Calculations on tetragonal FeMgO2 [P4/mmm] with BLYP yield a magnetization M of 1.0 μB/atom.
Calculations on tetragonal AlNi2Pt [I-4m2] with r²SCAN+rVV10 yield a magnetization M of 0.2 μB/atom.
Calculations on tetragonal Fe2NdSi2 [I4/mmm] with PBEsol+SOC yield a magnetization M of 0.5 μB/atom.
With hybrid DFT (HSE06), we obtain for YRhCoP2 [I-4m2] (remark: not the ground state) a magnetization M of 0.3 μB/atom.
With r²SCAN+rVV10, we obtain for tetragonal AlNi2AgO4 [I-42m] ((110)-plane biaxial strain: +2.4%) a magnetization M of 0.5 μB/atom.
Calculations on trigonal RuSrTeO6 [P312] (under 5 GPa pressure) with optB88-vdW yield a magnetization M of 0.2 μB/atom.
Calculations on half-Heusler NbCoSb [F-43m] (at the lattice parameters of CoZnSb) with MS2 yield a magnetization M of 0.0 μB/atom.
Calculations on trigonal Mn2SnS6 [P-3m1] (at the lattice parameters of TiMn2S6) with r²SCAN+rVV10 yield a magnetization M of 0.7 μB/atom.
Calculations on cubic Ni2SrBaO6 [Fm-3m] with HSE12s (remark: doubtful) yield a magnetization M of 0.0 μB/atom.
With WC, we obtain for Co4N [Pm-3m] (+2% uniaxial strain along [111]) a magnetization M of 1.2 μB/atom.
With optB88-vdW, we obtain for orthorhombic Rh3Ca2 [Immm] a magnetization M of 0.2 μB/atom.
Calculations on orthorhombic MnTe [Cmc21] (uniaxially strained by +2.4% along [100], zero transverse strain) with hybrid DFT (HSE06) yield a magnetization M of 0.0 μB/atom.
Calculations on Hf2TiAl [Fm-3m] with PBEsol+SOC yield a magnetization M of 0.4 μB/atom.
Calculations on tetragonal NiVBaAs2 [I-4m2] with PBEsol+SOC yield a magnetization M of 0.2 μB/atom.
Calculations on hexagonal Cu2Co [P-62m] (at the lattice parameters of CoAl2) with DFT (r2SCAN) yield a magnetization M of 0.7 μB/atom.
Calculations on orthorhombic Al4Co4TiTa [Cmmm] with hybrid DFT (HSE06) yield a magnetization M of 0.7 μB/atom.
Calculations on cubic CoFe2Si [F-43m] (at the lattice parameters of Fe2CoGe) with BEEF-vdW yield a magnetization M of 1.3 μB/atom. As measured, unstrained CoFe2Si (F-43m) has a saturation moment per atom of 1.3 μB (polycrystal, 1.8 K, SQUID magnetometry).
Calculations on antiperovskite PtMn3N [Pm-3m] with BEEF-vdW (remark: not the ground state) yield a magnetization M of 2.0 μB/atom.
Calculations on B2 MnPd [Pm-3m] (-2.4% biaxial strain in the (001) plane) with TM (remark: not the ground state) yield a magnetization M of 2.2 μB/atom.
Calculations on hexagonal MnSi2 [P6222] with hybrid DFT (HSE06) yield a magnetization M of 0.3 μB/atom.
With DFT-PBEsol, we obtain for tetragonal Cu8Co [I4/mmm] a magnetization M of 0.1 μB/atom.
Calculations on Zr2TiPd2In3 [Amm2] with DFT (r2SCAN) yield a magnetization M of 0.0 μB/atom.
Calculations on orthorhombic CoSe2 [Pnnm] (at the lattice parameters of CoTe2) with DFT (LDA) yield a magnetization M of 0.1 μB/atom.
Calculations on cubic ZrMnF6 with MGGAC yield a magnetization M of 0.6 μB/atom.